Relaxed structures from a DFT study of 3C-SiC (F-43m) with O on 3.12% of the C sites (1.5×10²¹ cm⁻³); periodic array of neutral dopants, at the undoped r2SCAN lattice

They can include metastable forms, forms that only their symmetry keeps from distorting, and reference structures, such as a clean host or a free molecule. Many lattices were held, and may come from another functional.

A doped cell (31 C, 1 O and 32 Si atoms), relaxed in r2SCAN on the undoped crystal's lattice:
64
Lattice="8.7134 0 0 0 8.7134 0 0 0 8.7134" pbc="T T T"
Si 4.36 0.003 0.003
Si 2.181 2.182 0.003
Si 6.535 2.178 0.006
Si 4.357 4.357 0.006
Si 8.71 4.353 0.003
Si 6.531 6.532 0.003
Si 8.639 0.074 0.074
Si 2.253 6.461 0.074
C 1.096 1.084 1.084
C 5.445 1.088 1.088
C 3.267 3.267 1.088
C 7.625 3.269 1.088
C 5.447 5.447 1.088
C 1.082 5.451 1.084
C 3.262 7.631 1.084
C 7.63 7.617 1.084
Si 2.181 0.003 2.182
Si 6.535 0.006 2.178
Si 4.356 2.177 2.177
Si 8.707 2.178 2.178
Si 2.185 4.357 2.178
Si 6.536 4.358 2.177
Si 4.357 6.529 2.178
Si 8.71 6.532 2.182
C 3.267 1.088 3.267
C 7.625 1.088 3.269
C 1.089 3.268 3.268
C 5.446 3.268 3.268
C 3.267 5.447 3.269
C 7.625 5.447 3.267
C 1.089 7.624 3.268
C 5.446 7.624 3.268
Si 4.357 0.006 4.357
Si 8.71 0.003 4.353
Si 2.185 2.178 4.357
Si 6.536 2.177 4.358
Si 4.356 4.358 4.358
Si 8.707 4.357 4.357
Si 2.181 6.532 4.353
Si 6.535 6.529 4.357
C 5.447 1.088 5.447
C 3.267 3.269 5.447
C 7.625 3.267 5.447
C 5.445 5.447 5.447
C 1.082 1.084 5.451
C 1.096 5.451 5.451
C 3.262 7.617 5.451
C 7.63 7.631 5.451
Si 6.531 0.003 6.532
Si 2.253 0.074 6.461
Si 4.357 2.178 6.529
Si 8.71 2.182 6.532
Si 2.181 4.353 6.532
Si 6.535 4.357 6.529
Si 4.36 6.532 6.532
Si 8.639 6.461 6.461
C 3.262 1.084 7.631
C 7.63 1.084 7.617
C 1.089 3.268 7.624
C 5.446 3.268 7.624
C 3.262 5.451 7.617
C 7.63 5.451 7.631
O 1.089 7.624 7.624
C 5.446 7.624 7.624

A doped cell (31 C, 1 O and 32 Si atoms), relaxed in r2SCAN on the undoped crystal's lattice:
64
Lattice="8.7134 0 0 0 8.7134 0 0 0 8.7134" pbc="T T T"
Si 4.371 0.02 0.02
Si 8.546 0.026 0.026
Si 6.521 2.205 0.006
Si 4.353 4.34 0.002
Si 6.502 6.524 0.011
C 1.066 1.041 1.041
C 1.113 5.514 1.021
C 5.456 1.107 1.107
C 3.252 3.263 1.09
C 7.634 3.28 1.088
C 5.429 5.435 1.1
C 3.309 7.647 1.127
C 7.573 7.621 1.118
Si 6.521 0.006 2.205
Si 4.345 2.184 2.184
Si 8.708 2.171 2.171
Si 2.174 4.381 2.154
Si 6.537 4.356 2.179
Si 0.005 6.546 2.16
Si 4.353 6.533 2.195
Si 2.174 8.705 2.174
C 3.252 1.09 3.263
C 7.634 1.088 3.28
C 1.089 3.268 3.268
C 5.444 3.268 3.268
C 3.252 5.445 3.272
C 7.634 5.447 3.255
C 1.085 7.624 3.268
C 5.442 7.624 3.268
Si 4.353 0.002 4.34
Si 6.521 6.529 4.33
Si 2.174 2.154 4.381
Si 6.537 2.179 4.356
Si 4.345 4.351 4.351
Si 8.708 4.364 4.364
Si 2.174 6.543 4.361
Si 0.005 8.702 4.375
C 5.429 1.1 5.435
C 3.252 3.272 5.445
C 7.634 3.255 5.447
C 5.456 5.428 5.428
C 3.309 7.602 5.408
C 7.573 7.627 5.417
C 1.113 1.021 5.514
C 1.066 5.494 5.494
Si 6.502 0.011 6.524
Si 0.005 2.16 6.546
Si 4.353 2.195 6.533
Si 6.521 4.33 6.529
Si 2.174 4.361 6.543
Si 4.371 6.515 6.515
Si 8.546 6.509 6.509
Si 2.336 8.645 6.603
C 3.309 1.127 7.647
C 7.573 1.118 7.621
C 1.085 3.268 7.624
C 5.442 3.268 7.624
C 3.309 5.408 7.602
C 7.573 5.417 7.627
O 0.456 7.624 7.624
C 5.433 7.624 7.624
Si 2.336 6.603 8.645
Si 2.174 2.174 8.705
Si 0.005 4.375 8.702

A doped cell (31 C, 1 O and 32 Si atoms), relaxed in r2SCAN on the undoped crystal's lattice:
64
Lattice="8.7134 0 0 0 8.7134 0 0 0 8.7134" pbc="T T T"
Si 4.355 0.004 0.003
Si 8.657 0.056 0.015
Si 2.18 2.179 0.002
Si 6.534 2.179 0.003
Si 4.361 4.352 0.019
Si 8.709 4.359 0.003
Si 6.535 6.533 0.002
Si 2.423 6.29 0.245
C 1.09 1.07 1.065
C 5.447 1.087 1.085
C 3.269 3.249 1.091
C 7.626 3.266 1.085
C 1.064 5.419 1.116
C 5.464 5.445 1.091
C 3.294 7.65 1.116
C 7.643 7.624 1.065
Si 2.181 0.004 2.176
Si 6.537 0.004 2.172
Si 4.356 2.169 2.178
Si 8.709 2.176 2.172
Si 2.198 4.352 2.183
Si 6.545 4.357 2.178
Si 4.361 6.516 2.183
Si 8.709 6.532 2.176
C 3.263 1.087 3.269
C 7.622 1.092 3.261
C 1.092 3.262 3.273
C 5.445 3.269 3.266
C 3.269 5.445 3.286
C 7.626 5.45 3.269
C 1.089 7.625 3.263
C 5.451 7.622 3.273
Si 8.706 0.007 4.344
Si 4.35 0.004 4.359
Si 2.182 2.179 4.356
Si 6.533 2.18 4.355
Si 4.356 4.357 4.366
Si 8.709 4.363 4.359
Si 2.18 6.533 4.356
Si 6.534 6.532 4.356
C 1.076 1.095 5.44
C 5.44 1.092 5.444
C 3.263 3.266 5.448
C 7.622 3.274 5.444
C 5.447 5.45 5.448
C 7.618 7.637 5.44
C 1.09 5.47 5.465
C 3.243 7.624 5.465
Si 6.523 0.007 6.528
Si 2.193 0.056 6.479
Si 4.35 2.176 6.531
Si 8.706 2.191 6.528
Si 2.181 4.359 6.531
Si 6.537 4.363 6.531
Si 4.355 6.532 6.531
Si 8.657 6.52 6.479
O 0.933 7.781 7.468
C 3.243 1.07 7.625
C 7.618 1.095 7.611
C 1.089 3.272 7.624
C 5.451 3.262 7.627
C 3.294 5.419 7.599
C 7.643 5.47 7.625
C 5.441 7.625 7.624

A doped cell (31 C, 1 O and 32 Si atoms), relaxed in r2SCAN on the undoped crystal's lattice:
64
Lattice="8.7134 0 0 0 8.7134 0 0 0 8.7134" pbc="T T T"
Si 4.359 0.002 0
Si 8.654 0.06 0.031
Si 2.179 2.181 0.001
Si 6.534 2.179 0.003
Si 4.367 4.346 0.012
Si 8.712 4.354 0
Si 6.533 6.534 0.001
Si 2.347 6.366 0.169
C 1.093 1.073 1.07
C 5.446 1.087 1.086
C 3.268 3.258 1.09
C 7.627 3.267 1.086
C 1.077 5.432 1.103
C 5.455 5.445 1.09
C 3.281 7.636 1.103
C 7.64 7.621 1.07
Si 2.179 0.002 2.181
Si 6.537 0.005 2.175
Si 4.358 2.173 2.179
Si 8.709 2.176 2.175
Si 2.19 4.346 2.189
Si 6.541 4.356 2.179
Si 4.367 6.523 2.189
Si 8.712 6.535 2.181
C 3.264 1.087 3.268
C 7.623 1.09 3.264
C 1.089 3.263 3.272
C 5.445 3.268 3.267
C 3.268 5.445 3.277
C 7.627 5.449 3.268
C 1.089 7.624 3.265
C 5.45 7.624 3.272
Si 8.708 0.005 4.346
Si 4.353 0.005 4.359
Si 2.182 2.179 4.356
Si 6.533 2.18 4.355
Si 4.358 4.356 4.362
Si 8.709 4.36 4.359
Si 2.179 6.534 4.354
Si 6.534 6.532 4.356
C 1.078 1.091 5.444
C 5.442 1.09 5.445
C 3.264 3.267 5.448
C 7.623 3.271 5.445
C 5.446 5.449 5.448
C 7.622 7.636 5.444
C 1.093 5.465 5.462
C 3.249 7.621 5.462
Si 6.525 0.005 6.53
Si 2.209 0.06 6.475
Si 4.353 2.176 6.53
Si 8.708 2.189 6.53
Si 2.179 4.354 6.533
Si 6.537 4.36 6.53
Si 4.359 6.535 6.533
Si 8.654 6.504 6.475
O 0.979 7.735 7.514
C 3.249 1.073 7.628
C 7.622 1.091 7.613
C 1.089 3.27 7.624
C 5.45 3.263 7.624
C 3.281 5.432 7.612
C 7.64 5.465 7.628
C 5.444 7.624 7.624
